Simulation summary

the hafnium titanium germanide HfTiGe (P4/nmm) was studied in PET-MAD-S 1.6 (machine-learned potential), where its lowest zone-centre optic mode frequency (negative when imaginary) equals 81.77 cm⁻¹. the copper cadmium fluoride CuCdF5 (C2/m) was studied in DFT-PBEsol, where its density equals 4.863 g/cm3, its nearest-neighbor distance averaged over all atoms equals 1.923 Å, its cell parameter a equals 9.796 Å, its lattice parameter b equals 3.783 Å, its lattice parameter c equals 6.323 Å and its conventional-cell β equals 127.8 °. Within MS1, intermetallic VFeCoGa (F-43m) (ε_[001] = -1.6%, uniaxial) is found to have a calculated band gap of 0.00 eV. the zinc molybdenum oxide ZnMoO3 (R3c) was studied in DFT-PBEsol, where its volume per atom equals 10.6 Å3/atom. intermetallic Hf3Al (Pm-3n) was studied in PET-MAD-S 1.6 (machine-learned potential), where its lowest zone-centre optic mode frequency (negative when imaginary) equals 74.05 cm⁻¹. Within HSE06+D3, yttrium oxychloride (Pmmn) is found to have a me* of 0.88 mₑ. intermetallic TaCu5Al4 (P4/mmm) was studied in rMGGAC, where its calculated band gap equals 0.00 eV. Within hybrid DFT (HSE06), Li2 Si1 Te4 Zn1 (I-42m) (remark: doubtful: it includes the strain energy of another functional's geometry) is found to have a heat of formation of -0.62 eV per atom. L11 PtCu (ε_[11-20] = -1.5%, uniaxial) was studied in hybrid DFT (HSE06), where its density of electronic states g(E) within roughly 0.2 eV on either side of the Fermi level equals 0.270 states/eV per atom and its mean Fermi velocity ⟨vF⟩ equals 11.45 10⁵ m/s. the cesium potassium indium oxide CsKIn2O2 (Cm) was studied in LAK, where its calculated Eg^dir equals 1.667 eV. Within B3LYP, Al1 In1 P1 Sb1 (P-4m2) is found to have a calculated band gap of 1.20 eV. Pb2Te3 (P1) was studied in DFT-PBEsol, where its hole conductivity effective mass (directional harmonic mean) equals 0.227 mₑ. the molybdenum palladium telluride MoPd5Te (P4/mmm) was studied in MACE-MPA-0 (machine-learned potential), where its K0 equals 114 GPa. Within DFT-PBEsol, the calcium manganese niobium oxide CaMn2NbO6 (P1) is found to have a heat of formation of -2.29 eV per atom. the barium aluminum titanium oxide BaAl2TiO6 (R32) was studied in DFT (r2SCAN), where its volume per atom equals 10.8 Å3/atom. Within hybrid DFT (HSE06), the lutetium bismuth molybdenum nitride LuBi3Mo4N12 (C2) is found to have a ⟨d⟩ from the Lu site to its 6 NNs of 2.363 Å. C1 Ge12 Sn3 (P3m1) was studied in DFT (r2SCAN), where its density of electronic states g(E) within roughly 0.4 eV on either side of the Fermi level equals 0.124 states/eV per atom. Within DFT (r2SCAN), the iron vanadium indium nitride FeV2InN (P4/mmm) (in the unit cell of FeCo2InN) is found to have a K0 of 280 GPa. Within SevenNet-l3i5 (machine-learned potential), the nickel cobalt germanide NiCo6Ge (P-6m2) (+0.75% biaxial strain parallel to (0001)) is found to have a volume per atom of 11.3 Å3/atom. tin diselenide (R-3m) was studied in rev-vdW-DF2, where its heat of formation equals -0.33 eV per atom. As measured, SnSe2 (P-3m1) has a formation enthalpy of -120 kJ/mol (298 K, thermochemical tables). intermetallic TlGa2 (I4/mmm) was studied in DFT (r2SCAN), where its density of electronic states g(E) within roughly 0.2 eV on either side of the Fermi level equals 0.436 states/eV per atom, its mean Fermi velocity ⟨vF⟩ equals 11.62 10⁵ m/s, its elastic stiffness coefficient c11 equals 30.24 GPa, its elastic stiffness coefficient c12 equals 40.74 GPa, its elastic stiffness coefficient c13 equals 33.41 GPa and its elastic stiffness coefficient c33 equals 40.86 GPa. BaSb (P63/mmc) was studied in hybrid DFT (HSE06) (remark: doubtful: it includes the strain energy of another functional's geometry), where its heat of formation equals -1.12 eV per atom. Within DFT-PBEsol, the thallium chromium fluoride TlCrF6 (R-3) (+0.75% biaxial strain parallel to (0001)) is found to have a magnetic moment per atom of 0.38 μB/atom. Li4CdN2 (C2/m) was studied in DFT (LDA), where its transverse elastic wave velocity in the polycrystal equals 3.493 km s⁻¹ and its Debye temperature ΘD from the average sound velocity equals 525.3 K.